Computed values

According to DFT (PBEsol), TiMoGe2Si2 in C2 (-1.2% biaxial strain in the (100) plane) has a volume of 14 Å³ per atom. At the MACE-MPA-0 (machine-learned potential) level, zinc-blende BeS in F-43m (+0.75% uniaxial strain along [001]) shows an energy relative to the unstrained cell of 0.275 meV/atom and a uniaxial stress, positive in tension of 0.828 GPa. At the DFT (PBEsol) level, AlCuPt$_{2}$ in I$\bar{4}$m2 shows a volume of 14 Å³ per atom. At the r2SCAN+rVV10 level, CdPbTe$_{2}$ in Cm shows a calculated smallest direct gap of 1.415 eV. At the PET-OMat-S+D3(BJ) (machine-learned potential) level, AlLaTe$_{3}$ in I$\bar{4}$m2 (remark: without LO-TO splitting) shows a highest zone-center phonon frequency of 327 cm⁻¹. According to DFT-LDA, Co$_{6}$FeMn in P4/mmm (-1.6% uniaxial deformation along [110]) has a lattice constant a of 3.364 Å, a lattice constant c of 6.838 Å, a density of 9.966 g/cm³, a mean distance to the nearest neighbour of 2.359 Å, a shortest distance from Fe to its first shell of neighbours of 2.359 Å and a longest distance from Fe to its first shell of neighbours of 2.413 Å. According to MACE-MPA-0 (machine-learned potential), In$_{8}$NiCuMn$_{2}$ in P422 has a volume of 20 Å³ per atom. Experimentally, In2CaP2 (P63/mmc) has a volume of 24.39 Å³/atom (90 K, diffraction). At the DFT (PBEsol) level, In$_{2}$CaP$_{2}$ in P6$_{3}$/mmc shows a volume of 24 Å³ per atom.